First-principles data

Zr$_6$MnTe$_2$ [P$\bar{6}$2m, #189] by DFT-PBE => average DOS within approximately ±0.2 eV of the Fermi level 0.818 states/eV per atom, spin polarization around the Fermi energy -13.96 %, largest on-site spin moment 1.489 μ_B
AlBNP [P3m1, #156], (0001) biaxial strain, ε = -1% by PET-OMat-S (machine-learned potential) => average volume per atom 11.4 A^3/atom
Sr4PtO6 [R-3c], -1% uniaxial strain along [1-100] by DFT-PBEsol => average volume per atom 14.6 A^3/atom [lab value: unstrained Sr4PtO6 (R-3c): volume 14.81 Å³/atom (diffraction)]
K2MgMnF6 [C2/m] by DFT-PBE => average volume per atom 14.4 A^3/atom
CrSBr [Pmmn, #59] by vdW-DF => average volume per atom 24.3 A^3/atom
NaLiSc$_2$Hf$_4$O$_{12}$ [Pm, #6] by DFT-HSE06 => calculated VBM–CBM gap 5.80 eV
MgZr2TiBi2 [Immm] by DFT-r2SCAN => average DOS within approximately ±0.2 eV of the Fermi level 0.546 states/eV per atom
Ge3Si7 [Cm], -1% biaxial strain in the (100) plane by DFT-PBE => m$_e$* 0.27 mₑ
HfSiO4 [F-43m], at 1.5 GPa by GW (G0W0 from PBE) => calculated minimum vertical band gap 7.121 eV
HfNbO₄ [P4̄m2, #115] by MACE-MPA-0 (machine-learned potential) => C$_{11}$ 354.8 GPa, C$_{12}$ 249.4 GPa, C$_{13}$ 90.13 GPa, C$_{33}$ 287.2 GPa, C$_{44}$ -53.17 GPa
Ba$_2$ZrTiO$_6$ [Fm$\bar{3}$m, #225] by PET-OMAD-S (machine-learned potential) => average volume per atom 13.5 A^3/atom
RbLaSn$_2$O$_6$ [P4/mmm, #123] by HSE06@PBE => calculated VBM–CBM gap 2.97 eV
TiMo$_3$Se$_4$Te$_4$ [P3m1, #156], (0001) biaxial strain, ε = -1% by PBE+D3(BJ) => strain along the (0001) plane normal 0.464 %
HgTe [P3$_2$21, #154] by DFT-PBE => average volume per atom 34.1 A^3/atom [lab value: HgTe (F-43m): volume 33.85 Å³/atom (diffraction)]
KAlRu$_2$O$_6$ [Imm2, #44], (001) biaxial strain, ε = -0.5% by WC (remark: doubtful: the average over energy may be far from the value at the Fermi level itself, and can even change the other way) => average DOS within approximately ±0.2 eV of the Fermi level 0.604 states/eV per atom
GdFe4Al8 [I4/mmm] by MACE-MPA-0 (machine-learned potential) => average volume per atom 14.7 A^3/atom